Calculated properties

* LiMgO4Sb (space group P4122, No. 91): HSE06 calculated band gap 4.60 eV
* Ge2Ni4Sc (space group P42/mnm, No. 136), (301) facet, no spin: r²SCAN surface energy per unit area 1.82 J/m2
* GeHgNa2O4 (space group Pc, No. 7): r²SCAN ρ_calc 5.36 g/cm³, E_hull (compound itself excluded from the hull) 32 meV per atom, crystal binding energy relative to isolated atoms 3.76 eV atom⁻¹
* LiCu3TiS4 (space group P-43m): HSE06 calculated band gap 2.60 eV [observed: band gap 2.23 eV (powder, diffuse reflectance)]
* potassium molybdate (space group Fd-3m, No. 227): r2SCAN+U+rVV10 ρ_calc 3.30 g/cm³, E_hull (compound itself excluded from the hull) 35 meV per atom [observed: K2MoO4 (monoclinic, C2/m): density 3.105 g/cm³ (X-ray powder diffraction)]
* AgF2InO (space group Pnma, No. 62): HSE06 calculated min. direct gap 1.95 eV, calculated band gap including spin-orbit coupling 1.77 eV
* Cd4Te5Zn (space group R3m, No. 160): r2SCAN+rVV10 volume 33.3 Å^3/atom
* CuFO3S (space group Pbca, No. 61): HSE06+D3 volume 14.5 Å^3/atom
* MgO4SeTh2 (space group P4/mmm, No. 123): r²SCAN volume 16.8 Å^3/atom
* Br2I3NaSn2 (space group Cmcm, No. 63): r²SCAN shear modulus 5 GPa, Young's modulus E 13 GPa
* Hf2Co2SnTe (space group P-4m2): r2SCAN+rVV10 formation energy per atom -0.59 eV atom⁻¹
* thallium gallium telluride (space group C2, No. 5), face: (0 0 1), atoms: as cut: a search for surface states (r2SCAN) calculated part of the energy gap E_g taken up by surface states 0.00 eV, calculated extent of occupied surface states into the band gap 0.00 eV, calculated in-gap extent of unoccupied surface states below the bulk CBM 0.00 eV
* BaO2Sr (space group R-3m, No. 166), put: K, on: Sr, density: 19, kelvin: 700, level: hse06-edges: py-sc-fermi, on r2SCAN's energies with HSE06's band edges log₁₀ of the hole density p (cm⁻³) at 700 K 15.4, Fermi energy E_F above the valence band maximum at 700 K 0.81 eV
* Ba2HfO6Pd (space group Fm-3m, No. 225): r2SCAN+rVV10 formation energy per atom -2.71 eV atom⁻¹
* Ge20RuTe2 (space group P-3m1, No. 164): r2SCANh net spin moment 0.00 μB per atom
* BaCu9KP9Sr8 (space group R3m, No. 160): r2SCAN+rVV10 formation energy per atom -0.89 eV atom⁻¹
* LuMoN3 (space group C2/c, No. 15): r²SCAN calculated band gap 2.02 eV
* MoSi4Ti4 (space group P41212, No. 92): r²SCAN net spin moment 0.00 μB per atom
* C2Hf2Ti (space group C2/m, No. 12), (010) facet: r²SCAN (remark: on (010), with the saddle 0.72 eV below the gas) dissociative adsorption barrier of gas-phase H2O (r2SCAN) 0.00 eV
* Ac4AlLaMg2N10Si2 (space group P21/m, No. 11): r2SCAN+rVV10 formation energy per atom -1.46 eV atom⁻¹
* CaC2-III (space group C2/m): r²SCAN r2SCAN high-frequency relative permittivity 3.67
* Bi2O9Si3 (space group P63/m, No. 176): a calculation of effective masses (r2SCAN on HSE06's structure, without spin-orbit coupling) electron density-of-states effective mass 0.98 m₀, density of states effective mass of holes m_dh 2.47 m₀, average hole effective mass 2.38 m₀, smallest splitting between the lowest and next conduction bands near the conduction band minimum 0.83 eV, minimum directional electron effective mass 0.49 m₀, m*_e along the heaviest axis 1.46 m₀
* O31Ti16 (space group Imm2, No. 44): r²SCAN net spin moment 0.00 μB per atom
* Ni12O15Rh2 (space group C2/m, No. 12): r2SCAN+U shear modulus 99 GPa, Young's modulus E 254 GPa
* Zr3GaN (space group Cmcm): r²SCAN ρ_calc 6.92 g/cm³, E_hull (compound itself excluded from the hull) -61 meV per atom, crystal binding energy relative to isolated atoms 6.13 eV atom⁻¹, Fermi-level density of states 0.52 per eV per atom
* HoPt8 (space group I4/mmm, No. 139): r²SCAN (remark: 4f moments left out) net spin moment 0.00 μB per atom
* Au2C2Ta3 (space group P-3m1, No. 164), (10-10) facet: r²SCAN (remark: on (10−10), O next to Ta, H to Au and Ta) energy barrier for H2O dissociation from the molecularly adsorbed state (r²SCAN) 0.31 eV, transition-state energy E_TS for dissociative adsorption of H2O (r²SCAN) -0.67 eV
* CPt2W2 (space group P-3m1, No. 164): r²SCAN formation energy per atom -0.01 eV atom⁻¹
* BaCoGaGe2 (space group I4mm, No. 107), (110) facet: r²SCAN surface energy per unit area 0.77 J/m2
* silicon diiodide (space group Pnma, No. 62): r²SCAN r2SCAN high-frequency relative permittivity 4.68
* Hf5N5O2 (space group C2/m, No. 12): r²SCAN bulk modulus K 255 GPa
* half-Heusler LiMgSb: r2SCAN+rVV10 calculated band gap 1.30 eV